DFT results

Formula & Space group & System & experimental value & Functional & Remark & Result \\
\hline
wurtzite AlN & P63mc & - & shear modulus 130 GPa (polycrystal, ultrasonic), Young's modulus 350 GPa (hexagonal, ceramic), C11 410.5 GPa (single crystal, 300 K), C12 140 GPa (wurtzite, 300 K), C13 99 GPa, C33 395 GPa (hexagonal, single crystal, 298 K) & PBEsol & - & shear modulus (Hill average) 119.8 GPa; Young's modulus (Hill average) 300.1 GPa; elastic constant C11 381.4 GPa; elastic constant C12 137.6 GPa; elastic constant C13 107.4 GPa; elastic constant C33 355.6 GPa \\
face-centered cubic gold & - & -1% isotropic strain within the (001) plane & unstrained Au (Fm-3m): volume 16.88 Å³/atom (293 K, diffraction) & PW91 & - & volume 18.0 Å³/atom \\
AlAs$_{2}$B & P-4m2 & - & - & PBEsol & - & hole mass (harmonic mean over directions) 0.218 m_e; shear modulus (Hill average) 62.07 GPa; Young's modulus (Hill average) 153.1 GPa; elastic constant C11 186.9 GPa; elastic constant C12 26.64 GPa \\
ordered CdS$_{0.5}$Se$_{0.5}$ & P3m1 & - & - & PBE & - & computed band gap 0.79 eV \\
rocksalt strontium sulphide & - & strained +1.5% in shear between [001] and [110] & unstrained SrS (Fm-3m): band gap 4.32 eV (an indirect gap, at an unstated temperature) & r²SCANh & - & computed band gap 3.40 eV \\
HfPtSi & F-43m & -1.2% biaxial strain in the (001) plane & - & vdW-DF-C09 & doubtful & mean electron mass 1.07 m_e \\
sphalerite zinc(II) selenide & - & at p = 2 GPa & ZnSe (F-43m) at ambient pressure: volume 22.76 Å³/atom (diffraction) & Stillinger-Weber (force field) & - & volume 22.1 Å³/atom \\
fluorite-type Ga$_{2}$Pt & Fm-3m & at p = 6 GPa & Ga2Pt (Fm-3m) at ambient pressure: resistivity 19.05 μΩ cm (single crystal, 293 K, four-probe) & PBEsol & doubtful & phonon-limited resistivity at 300 K 10.8 μΩ cm \\
LiAlSi & F-43m & +2% biaxial strain in the (110) plane & - & HSE06 & - & computed band gap 0.41 eV \\
Cu3Au-type HfRh$_{3}$ & - & - & - & PBE & - & energy of formation -0.73 eV/atom \\
IrLaSi$_{3}$ & I4mm & +2% isotropic strain within the (001) plane & - & PW91 & - & density of states within about 0.2 eV of the Fermi level 0.347 states/eV per atom; energy relative to the unstrained cell 9.511 meV/atom; mean in-plane stress, positive in tension 3.932 GPa \\
matlockite ClFPb & - & - & - & r2SCAN & - & mean electron mass 0.44 m_e \\
ordered ZnTe$_{0.25}$Se$_{0.75}$ & P-43m & - & - & PBEsol & - & volume 23.8 Å³/atom \\
Al$_{5}$MoTi$_{2}$ & P4/mmm & - & - & r2SCAN & - & bulk modulus 131 GPa \\
NaTiS2 & R-3m & - & - & PBE & - & density of states within about 0.2 eV of the Fermi level 0.663 states/eV per atom; mean Fermi velocity 2.933 10⁵ m/s \\
body-centered cubic molybdenum & - & strained +3% in shear between [001] and [110] & - & PBEsol & doubtful & energy relative to the unstrained cell 5.147 meV/atom \\